According to TASK, Te_I (4-fold site) in RbMnI3 in P-1, no. 2 (sublattice concentration 1/18) has a computed largest E_g near the Fermi energy of 2.438 eV and a computed energy of the lowest unoccupied state relative to the highest occupied state of 1.036 eV.

At the HSE06 hybrid DFT level, As_P in CrPS4 in C2/m, no. 12 (sublattice concentration 1/6) shows a computed largest E_g near the Fermi energy of 2.009 eV, a computed energy of the lowest unoccupied state relative to the highest occupied state of 2.009 eV, a net μ_spin per cell of 18 μB and a maximum local spin moment of 3.014 μB. In the lab, undoped CrPS4 (C2/m) shows an optical gap of 1.4 eV (optical absorption edge).

At the TPSSh level, a neutral Hg-on-S antisite (site 1 of 5) in CdHg3ZnS5 in Cm (30-atom cell) shows a computed largest E_g near the Fermi energy of 0.556 eV, a computed energy of the lowest unoccupied state relative to the highest occupied state of 0.000 eV and a maximum local spin moment of 0.000 μB.

According to DD-r2SCANH, La2NbO5 in I4/m, no. 87 has a computed largest E_g near the Fermi energy of 3.121 eV and a computed energy of the lowest unoccupied state relative to the highest occupied state of 3.121 eV.

At the HSE06 hybrid DFT level, Mg2SiO4 in Cmc21 shows a computed largest E_g near the Fermi energy of 6.794 eV and a computed energy of the lowest unoccupied state relative to the highest occupied state of 6.794 eV. Experimentally, Mg2SiO4 (forsterite, Pnma) has a band gap of 8.7 eV (300 K, normal-incidence specular reflectance).

According to HSE06 hybrid DFT, Bi substituting for Ge (site 3 of 3) in Ge3Si13 in Pmm2 (8.33% Bi) has a computed largest E_g near the Fermi energy of 0.822 eV and a computed energy of the lowest unoccupied state relative to the highest occupied state of 0.000 eV.

According to ωB97X, K2AcBiSe4 in P2/m, no. 10 has a computed largest E_g near the Fermi energy of 6.473 eV and a computed energy of the lowest unoccupied state relative to the highest occupied state of 6.473 eV.

According to CAM-B3LYP, neutral V_Se (site 2 of 7) in In7GaSe7S in Pm, no. 6 (32 atoms per supercell) has a computed largest E_g near the Fermi energy of 2.948 eV and a computed energy of the lowest unoccupied state relative to the highest occupied state of 2.948 eV.

At the DD-RSH-CAM level, Ge_P in Y2VPO8 in I-4m2, no. 119 (sublattice concentration 1/4) shows a computed largest E_g near the Fermi energy of 4.553 eV, a computed energy of the lowest unoccupied state relative to the highest occupied state of 1.836 eV, a net μ_spin per cell of 1 μB and a maximum local spin moment of 0.256 μB.

According to SCAN+rVV10, Mn substituting for W in WO3 in Pm-3m (1 in 8) (remark: doubtful: the cell isn't fully relaxed) has a computed largest E_g near the Fermi energy of 0.461 eV and a computed energy of the lowest unoccupied state relative to the highest occupied state of 0.000 eV. As measured, undoped WO3 (γ, monoclinic I) has a band gap of 2.6 eV (298 K).

At the HSE06 hybrid DFT level, neutral P_i in InGa6P7 in Imm2, no. 44 (28 atoms per supercell) shows a computed largest E_g near the Fermi energy of 0.299 eV and a computed energy of the lowest unoccupied state relative to the highest occupied state of 0.000 eV.

At the HSE06 hybrid DFT level, neutral Ca_i in Ca2H3Br in P-3m1, no. 164 (54 atoms per supercell) shows a computed largest E_g near the Fermi energy of 2.050 eV, a computed energy of the lowest unoccupied state relative to the highest occupied state of 0.844 eV, a net μ_spin per cell of 2 μB and a maximum local spin moment of 0.214 μB.